First-principles data

ScInGaN$_3$ (#156), Zn$_\text{Ga}$ center, site fraction 1/4 by DFT (PBEsol) -> a-axis length 3.169 Å, lattice parameter c 7.629 Å, ⟨d$_{NN}$⟩ (dopant site, 6-fold coordination) 2.221 Å, change in average atomic volume 0.377 %
AgCuSn (#139) by r2SCAN meta-GGA -> density of states within about 0.2 eV of the Fermi energy 0.305 states/eV per atom, G$_H$ 17.29 GPa, polycrystalline Young's modulus (Hill) 48.27 GPa, elastic modulus C$_{11}$ 110.0 GPa, elastic modulus C$_{12}$ 39.90 GPa, elastic modulus C$_{13}$ 69.45 GPa
L10 PtZn by DFT (PBE) -> V/N 14.6 Å^3/atom [measured: volume = 14.40 Å³/atom (diffraction)]
L12 HfRh$_3$ by r2SCAN meta-GGA -> a-axis length 3.915 Å, crystallographic density D$_x$ 13.48 g/cm³, ⟨d$_{NN}$⟩ 2.769 Å, smallest interatomic separation 2.769 Å [measured: a = 3.916 Å (Cu3Au type)]
Hf$_3$S$_5$Se (#156) by DFT-LDA -> theoretical largest eigenvalue gap in the neighborhood of the Fermi level 0.495 eV, theoretical gap between the highest occupied and lowest unoccupied levels 0.495 eV [measured: Hf3S5Se (alloy, P-3m1): band gap = 1.73 eV (300 K, optical absorption edge)]
MoSeTe (#156), 2D sheet, number of layers: 2 by DFT-LDA (remark: doubtful) -> ionization potential 5.75 eV
FeSi-type cobalt monosilicide (001), 6.6 Å slab by DFT (PBEsol) (remark: doubtful: it includes the strain energy of another functional's geometry) -> surface energy per unit area 2.25 J/m²
LiAg$_3$Cl$_4$ (100) (#12), 19.1 Å slab by DFT (PBE) -> electron affinity 4.43 eV